First-principles data

With r2SCAN+D3, we obtain for La2O2(SO4) in C2/c a unit-cell parameter a of 14.362 Å, a lattice parameter b of 4.273 Å, a c lattice constant of 8.356 Å and a lattice angle β of 107.02 degrees. As measured, it has a = 14.362, b = 4.288, c = 8.391 Å (single crystal, single-crystal diffraction, on the paper's own axes).